First-principles data

According to r²SCAN+rVV10, A-neodymium oxide has a shear modulus G of 51 GPa and a Young's modulus E of 136 GPa.

According to r2SCAN, YAl2N3 [Cmc21] has a theoretical density of 4.12 g/cm³, an energy relative to competing phases of 99 meV/atom and a cohesive energy of the solid of 5.92 eV/atom.

According to r²SCAN, from the Fermi surface, Sr<sub>7</sub>Au<sub>5</sub> [C2/m, #12] has a ⟨ħω_p⟩ of 2.40 eV.

At the r2SCAN level, Fe<sub>4</sub>Pt<sub>5</sub> [I4/mmm, #139] shows a middle principal plasma frequency normalised by the highest of 0.93, a solar absorptance of a flat surface of 35 %, a daylight transmittance at a film thickness of 10 nm of 15 %, a −ε<sub>1</sub>/ε<sub>2</sub> at 633 nm of 0.16, a reflectance (633 nm) of 65 % and a polarization-dependent reflectance difference (633 nm) of 2 points.

According to r2SCAN, Sc<sub>6</sub>ZrS<sub>8</sub> [Fm-3m, #225] has a magnetic moment per atom of 0.00 μB per atom.

According to HSE06, Ge(TeO<sub>3</sub>)<sub>2</sub> [P2<sub>1</sub>/c, #14] has a calculated energy band gap of 5.50 eV.

According to r2SCAN, Hg4SeS3 [P-43m] has a heat of formation of -0.22 eV/atom.

According to r2SCAN, Ba<sub>2</sub>ZnS<sub>3</sub>(013) surface [Pnma, #62] has a surface energy σ of 0.39 J/m².

According to r²SCAN+rVV10, Ba<sub>2</sub>VS<sub>4</sub> [P2<sub>1</sub>/m, #11] (remark: the magnetic order is undecided) has a maximum atomic magnetic moment μ<sub>max</sub> of 0.85 Bohr magnetons and a J<sub>s</sub> of 0.06 T.

At the r²SCAN+rVV10 level, Ce<sub>3</sub>BiTe<sub>2</sub> [P-3m1, #164] shows a theoretical density of 7.25 g/cm³, an energy relative to competing phases of 4 meV/atom, a cohesive energy of the solid of 4.95 eV/atom and a density of states at the Fermi level of 0.83 per eV per atom.

At the G₀W₀@r²SCAN level, Ag2ZnSiO4 [Pc] shows an electron complexity factor (G0W0) of 1, a G0W0 electron effective mass along the lightest direction of 0.31 m0, an electron effective mass m* from one-shot GW along the axis of largest mass of 0.40 m0, an assured G₀W₀ conduction-band complexity factor of 1 and an assured m*<sub>DOS</sub>,e (G₀W₀) of 0.34 m0.

At the harmonic phonons (r²SCAN, with PBEsol+U's Born charges) level, tetragonal strontium nickel tungstate shows a softest optical mode frequency at the Γ point (r2SCAN, negative for an unstable mode) of 32 1/cm, a highest Γ-point phonon frequency without LO-TO splitting (r2SCAN) of 842 1/cm, a lowest phonon frequency at cell-doubling wave vectors from r2SCAN (negative values denote imaginary modes) of 32 1/cm, a phonon ω<sub>min</sub> (r2SCAN, negative if imaginary, else 0) of 0 1/cm, a max. phonon freq. (r2SCAN) of 842 1/cm and a first moment of the normalized r2SCAN phonon density of states of 322 1/cm. When Sr2NiWO6 (I4/m) is measured, the highest zone-centre phonon is 850 cm⁻¹ (powder, Raman).